{"compound": "CoB", "space_group": "Cmcm", "method": "PBE", "volume [Å³ per atom]": 8, "experiment": "CoB (Pnma): volume = 7.86 Å³/atom (diffraction)"}